Computed values

(10-10)-oriented ε-In₂S₃ surface, t_film = 3.8 Å by PBEsol+D3(BJ) → calculated direct gap Eg,dir 1.919 eV; vs observed: bulk In2S3 (β, I41/amd): smallest direct gap = 2.03 eV (300 K, optical)
orthorhombic Pb₃CdSSe₃ (space group Imm2, no. 44) by r²SCAN+rVV10 → calculated direct gap Eg,dir 1.373 eV
anatase HfO2 (space group I41/amd) by HSE06@PBE → calculated direct gap Eg,dir 6.558 eV; vs observed: HfO2 (monoclinic, P21/c): smallest direct gap = 5.61 eV (powder, 300 K, diffuse reflectance)
(001)-oriented monoclinic ordered In₀.₅Al₀.₅Se surface (space group C2/c, no. 15), t_film = 22.1 Å by DFT (LDA) → calculated direct gap Eg,dir 0.957 eV
(11-20)-oriented rhombohedral CdAl₄Sb₄S surface (space group R3m, no. 160), t_film = 6.5 Å by hybrid DFT (HSE06) → calculated direct gap Eg,dir 0.905 eV
HgTeSe2 (space group C2/m), sheet, 3 layers by GW (G0W0 from r²SCAN) → calculated direct gap Eg,dir 1.504 eV
triclinic SrInBF₆ (space group P1, no. 1), 2D sheet, 1L nanosheet by vdW-DF → calculated direct gap Eg,dir 3.734 eV
TeAsI (space group P21/m), sheet, 4 layers by HISS+SOC → calculated direct gap Eg,dir 1.403 eV
monoclinic GaAlSe₃ (space group C2/m, no. 12), 2D sheet, 1L nanosheet by rev-vdW-DF2 → calculated direct gap Eg,dir 1.801 eV
trigonal K₂PbSnAs₂ (space group P3m1, no. 156) by rev-vdW-DF2 → calculated direct gap Eg,dir 0.577 eV
FrYO2 (space group P63/mmc) by hybrid DFT (HSE06) → calculated direct gap Eg,dir 4.300 eV
(110)-oriented cubic SrAgBi surface (space group F-43m, no. 216), t_film = 10.0 Å by TM → calculated direct gap Eg,dir 0.296 eV
(100)-oriented orthorhombic Ga₅N₂P₂As surface (space group Imm2, no. 44), t_film = 5.5 Å by DFT (LDA) (remark: doubtful: the gap is so narrow that the bands may be crossed or inverted) → calculated direct gap Eg,dir 0.045 eV
monoclinic TeSe₂ (space group C2, no. 5), 2D sheet, 3 layers thick by HISS → calculated direct gap Eg,dir 2.308 eV, direction-averaged hole mass mh (harmonic mean) 0.487 m_0
(010)-oriented monoclinic Zn₃Se₂Te surface (space group Cc, no. 9), t_film = 12.3 Å by hybrid DFT (HSE06) → calculated direct gap Eg,dir 2.559 eV
rhombohedral ZrHgS₂ (space group R-3m, no. 166) by GW (G0W0 from r²SCAN) → calculated direct gap Eg,dir 1.548 eV
(110)-oriented monoclinic RbHgF₂Br surface (space group P2₁/m, no. 11), t_film = 15.6 Å by HISS → calculated direct gap Eg,dir 4.520 eV
orthorhombic ordered MoS₁.₅Te₀.₅ (space group Pmc2₁, no. 26), 2D sheet, 1L nanosheet by sX-LDA → calculated direct gap Eg,dir 1.672 eV
(100)-oriented tetragonal Al₂BAs₃ surface (space group I-4m2, no. 119), t_film = 9.4 Å by hybrid DFT (HSE06) → calculated direct gap Eg,dir 1.328 eV
(010)-oriented monoclinic PbBiO₂F surface (space group P2₁/m, no. 11), t_film = 7.7 Å by hybrid DFT (HSE06) → calculated direct gap Eg,dir 4.018 eV
cubic BaPo (space group Fm-3m, no. 225) by DFT-PBEsol → calculated direct gap Eg,dir 1.722 eV
rhombohedral Hf₃S₃Se₂Te (space group R3, no. 146) by HSEsol → calculated direct gap Eg,dir 1.973 eV
(001)-oriented monoclinic BaTiO₃ surface (space group P2₁/m, no. 11), t_film = 6.3 Å by GW (G0W0 from r²SCAN) (remark: doubtful) → calculated direct gap Eg,dir 6.442 eV; vs observed: bulk BaTiO3 (tetragonal, P4mm): smallest direct gap = 3.13 eV (single crystal, 298 K, from k^2 extrapolation, optical absorption edge)
(11-20)-oriented rhombohedral InAl₃PAs₃ surface (space group R3m, no. 160), t_film = 10.1 Å by hybrid DFT (HSE06) → calculated direct gap Eg,dir 1.879 eV
(100)-oriented monoclinic ordered SrS₀.₈Se₀.₂ surface (space group C2/m, no. 12), t_film = 6.1 Å by DFT (LDA) → calculated direct gap Eg,dir 0.815 eV
ScAg2InO4 (space group P-3m1), (10-10) surface, 5.6 Å film by hybrid DFT (HSE06) → calculated direct gap Eg,dir 3.065 eV
K5H4F (space group Immm), (100) surface, 3.9 Å film by r²SCAN+rVV10 → calculated direct gap Eg,dir 3.281 eV
monoclinic HfZrSSe₃ (space group Cm, no. 8) by rVV10 → calculated direct gap Eg,dir 0.470 eV
(11-20)-oriented trigonal Rb₂YScS₄ surface (space group P-3m1, no. 164), t_film = 5.9 Å by hybrid DFT (HSE06) → calculated direct gap Eg,dir 2.673 eV
(001)-oriented orthorhombic CsAgSe₄ surface (space group P2₁2₁2₁, no. 19), t_film = 13.9 Å by hybrid DFT (HSE06) → calculated direct gap Eg,dir 2.049 eV; vs observed: bulk CsAgSe4 (P212121): band gap = 1.63 eV (optical diffuse reflectance)
(010)-oriented monoclinic FrAsH surface (space group C2/m, no. 12), t_film = 5.7 Å by hybrid DFT (HSE06) → calculated direct gap Eg,dir 1.083 eV
RbK2I3 (space group P-3m1) by HSE03 → calculated direct gap Eg,dir 4.627 eV, direction-averaged hole mass mh (harmonic mean) 1.155 m_0